Computed values

Formula & Space group & System & Theory & Remark & Result & expt. \\
\hline
Ni$_{5}$Ta & P$\bar{6}$2m & -1.5% uniaxial strain parallel to [0001] & GGA-PBEsol & - & density of states within about 0.2 eV of the Fermi level 0.749 states/eV per atom; energy relative to the unstrained cell 2.523 meV/atom; uniaxial stress, positive in tension -4.780 GPa & - \\
inverse Heusler GaNiMn$_{2}$ & F$\bar{4}$3m & - & r²SCAN & - & energy of formation -0.19 eV/atom & - \\
TiSiO4 & Cmmm & - & rigid-ion Morse (force field) & - & bulk modulus 268 GPa & - \\
HRhO$_{2}$ & Pmn2$_{1}$ & - & HSE06+D3(BJ) & - & computed smallest direct gap 2.626 eV & - \\
PtCuCa$_{2}$N & P4/mmm & - & GGA-PBEsol & - & resistivity times mean free path, ρλ (in the basal plane) 93.24 10⁻¹⁶ Ω m²; resistivity times mean free path, ρλ (along c) 40.95 10⁻¹⁶ Ω m²; Poisson's ratio (Hill average) 0.268; longitudinal speed of sound in a polycrystal 4.762 km/s; transverse speed of sound in a polycrystal 2.682 km/s; elastic Debye temperature 344.1 K & - \\
In$_{2}$HgTe$_{3}$Se & Cm & - & HSE12 & - & volume 34.4 Å³/atom & - \\
RhKSe$_{2}$ & P$\bar{3}$m1 & - & GGA-PBEsol & - & elastic Debye temperature 277.6 K & - \\
ZnCdCuO$_{3}$ & P$\bar{3}$m1 & - & r²SCAN & - & density of states within about 0.4 eV of the Fermi level 0.358 states/eV per atom; spin polarisation near the Fermi level -98.21 %; largest spin moment on one atom 0.631 μB & - \\
monoclinic ZrO$_{2}$ & - & -3.6% strain along the [010] axis, no transverse cell relaxation & HSE & - & computed band gap 5.59 eV & unstrained ZrO2 (P21/c): band gap 5.5 eV \\
Heusler SnPd$_{2}$Hf & - & under biaxial strain of -0.8% in the (001) plane & GGA-PBEsol & without LO-TO splitting & top optical phonon 148 cm-1 & - \\
MnPbF$_{6}$ & R$\bar{3}$m & - & r²SCAN & - & largest spin moment on one atom 2.565 μB & - \\
Zn3CdSSeTe2 & Cm & - & rev-vdW-DF2 & doubtful: it includes the strain energy of another functional's geometry & energy of formation -0.54 eV/atom & - \\
LiBa2NS & P4/mmm & - & rMGGAC & doubtful: so small a gap may close between the k-points & median energy of the optical transitions 5.278 eV & - \\
ZnGe & Cm & - & HISS & doubtful & mean Fermi velocity 8.387 10⁵ m/s & - \\
NiCaSi$_{3}$ & I4mm & - & HSE & doubtful: it includes the strain energy of another functional's geometry & energy of formation -0.47 eV/atom & - \\
ZnRb$_{2}$F$_{6}$ & Fm$\bar{3}$m & - & GGA-PBEsol & doubtful: a missing or small moment may come from starting with too little spin, or none & density of states within about 0.2 eV of the Fermi level 1.084 states/eV per atom & - \\
AgAuPtY & I$\bar{4}$m2 & +1% uniaxial strain parallel to [001] & PET-OMat-S (machine-learned potential) & without LO-TO splitting & top optical phonon 182 cm-1 & - \\
CsBrF$_{2}$ & R$\bar{3}$m & - & vdW-DF-cx & - & elastic Debye temperature 184.9 K & - \\
Sn$_{2}$GaCuBa & I4mm & - & optB86b-vdW & - & density of states within about 0.2 eV of the Fermi level 0.338 states/eV per atom & - \\
ZrSiC$_{2}$ & R3m & - & r²SCAN & doubtful & lattice constant c 16.90 Å & - \\
InHCl & I4/mmm & - & r²SCAN & - & volume 27.1 Å³/atom & - \\
ZrPtS3Te & P3m1 & +1% biaxial strain in the (0001) plane & rVV10 & - & energy relative to the unstrained cell 1.942 meV/atom; mean in-plane stress, positive in tension 1.349 GPa & - \\
WTiS$_{2}$Te$_{2}$ & P$\bar{6}$m2 & -2% uniaxial strain parallel to [11$\bar{2}$0] & HSEsol & - & computed band gap 0.00 eV & - \\
AuRbCsF$_{6}$ & Cm & - & PET-MAD-S 1.6 (machine-learned potential) & - & energy of formation -2.07 eV/atom & - \\